First-principles data

orthorhombic AgMo$_3$NbTa (space group Cmm2, No. 35)
functional: PET-OMat-S (machine-learned potential)
frequency of the lowest Γ-point optical mode (negative values denote imaginary frequencies): 18.91 cm⁻¹

hexagonal HfMoN$_2$ (space group P$\bar{6}$m2, No. 187), +2% (0001) biaxial strain
functional: PBE
remark: without LO-TO splitting
highest phonon wavenumber at q = 0 (without LO–TO splitting): 511 cm⁻¹

orthorhombic Au$_4$P$_4$PbSi (space group Amm2, No. 38)
functional: PET-OMat-S (machine-learned potential)
frequency of the lowest Γ-point optical mode (negative values denote imaginary frequencies): -50.77 cm⁻¹

NaEuCd2 (space group P4/mmm), on the lattice of NaEuTl2
functional: PBE
D(E$_F$): 0.896 states/eV per atom
largest atomic spin magnetic moment: 6.626 μ_B

Fe3NiN (space group Pm-3m)
functional: r2SCAN
net magnetization: 1.76 μB/atom
expt.: saturation moment per atom = 1.44 μB

rhombohedral AgAu$_4$PdSn$_2$ (space group R3m, No. 160)
functional: LAK
calculated E$_g$: 0.00 eV

rhombohedral AlFeLa$_2$O$_6$ (space group R$\bar{3}$, No. 148), +3% (0001) biaxial strain
functional: vdW-DF-cx
largest atomic spin magnetic moment: 3.787 μ_B

tetragonal CoFe$_6$Pd$_5$ (space group P4/mmm, No. 123)
functional: EAM (force field)
remark: without LO-TO splitting
highest phonon wavenumber at q = 0 (without LO–TO splitting): 251 cm⁻¹

monoclinic LaO$_7$Si$_2$Y (space group C2, No. 5)
functional: r2SCAN
enthalpy of formation: -3.47 eV atom⁻¹

rhombohedral Si$_7$Sn$_3$ (space group R3m, No. 160), biaxially strained by -2.4% in the (0001) plane, cell otherwise fixed
functional: HSEsol
calculated min. direct gap: 0.927 eV

orthorhombic C$_4$MoNbW$_2$ (space group Cmm2, No. 35)
functional: PBEsol
calculated E$_g$: 0.00 eV

ZrSnSe4 (space group Cmmm), at 6 GPa
functional: WC
average DOS within approximately ±0.2 eV of the Fermi level: 0.173 states/eV per atom

monoclinic GeSi$_3$Sn$_2$ (space group Cm, No. 8), ε = -2.25% along [001], all other strain components zero
functional: PBEsol
calculated E$_g$: 0.00 eV

tetragonal KLaO$_6$Sn$_2$ (space group P4/mmm, No. 123), -3% axial strain in the [001] direction
functional: PBEsol
mean strain normal to the load axis: 0.773 %

monoclinic Hg$_5$MgO$_6$ (space group Cm, No. 8)
functional: PBE
volume per atom: 17.4 A^3/atom

orthorhombic CaO$_2$Sr (space group Pnma, No. 62)
functional: PBEsol
enthalpy of formation: -2.84 eV atom⁻¹

trigonal SSeZn$_2$ (space group P3m1, No. 156), ε = +2% along [11$\bar{2}$0], all other strain components zero
functional: Stillinger-Weber (force field)
strain energy E$_s$: 3.074 meV per atom
uniaxial stress σ (positive in tension): 2.320 GPa

rhombohedral CHf$_2$N$_4$Zr$_3$ (space group R$\bar{3}$m, No. 166)
functional: r2SCAN
enthalpy of formation: -1.85 eV atom⁻¹

orthorhombic SSe$_2$TeZn$_4$ (space group Pmm2, No. 25), +2% axial strain in the [100] direction
functional: PBEsol
volume per atom: 23.0 A^3/atom

rhombohedral GeSe (space group R3m)
functional: PBE
density ρ: 5.317 g/cm³
average nearest-neighbor distance: 2.671 Å
unit-cell parameter a: 3.973 Å
c: 10.39 Å
⟨d⟩ from the Se site to its 3 NNs: 2.671 Å
expt.: c = 10.01 Å (powder XRD); GeSe (orthorhombic, Pnma): density = 5.52 g/cm³

AlRu (space group Pm-3m), on the lattice of AlNi
functional: MACE-MPA-0 (machine-learned potential)
remark: without LO-TO splitting
highest phonon wavenumber at q = 0 (without LO–TO splitting): 396 cm⁻¹

CuPt-ordered GaInP$_2$ (space group R3m, No. 160), +1.5% axial strain in the [0001] direction
functional: PET-OMat-S (machine-learned potential)
volume per atom: 23.9 A^3/atom

ScIn3O6 (space group R3), -0.8% biaxial strain in the (0001) plane
functional: LAK
conduction-band effective mass: 0.30 m_0

monoclinic GeO$_8$Si$_3$ (space group C2/m, No. 12), -1% (010) biaxial strain
functional: r2SCAN
calculated min. direct gap: 4.951 eV

orthorhombic LiNaSb$_2$Se$_4$ (space group Pmm2, No. 25)
functional: r2SCAN
volume per atom: 24.8 A^3/atom

TeZn
functional: PET-OMat-S (machine-learned potential)
volume per atom: 29.5 A^3/atom
expt.: volume = 28.22 Å³/atom (diffraction)

trigonal S$_4$Se$_2$V$_3$ (space group P$\bar{3}$m1, No. 164), ε = +1.5% along [11$\bar{2}$0], all other strain components zero
functional: PBE+D2
remark: doubtful
average DOS within approximately ±0.2 eV of the Fermi level: 0.741 states/eV per atom

2H-Se$_2$W
functional: LDA
volume per atom: 19.6 A^3/atom
expt.: volume = 20.15 Å³/atom (diffraction)

trigonal CrMnSe$_2$ (space group P$\bar{3}$m1, No. 164), at 5 GPa
functional: PBE
remark: not the ground state
net magnetization: 1.79 μB/atom

trigonal MoN$_2$Nb (space group P3m1, No. 156)
functional: PET-OMat-S (machine-learned potential)
frequency of the lowest Γ-point optical mode (negative values denote imaginary frequencies): 84.96 cm⁻¹

Sc3CoC4 (space group Immm), +1.5% biaxial strain in the (001) plane
functional: PBEsol
first-shell Co bond distance (max.): 2.042 Å
ε$_⊥$ (normal to the (001) plane): -0.831 %

orthorhombic AsCCsLuSc (space group Pmm2, No. 25)
functional: PBEsol
density ρ: 4.855 g/cm³
average nearest-neighbor distance: 2.599 Å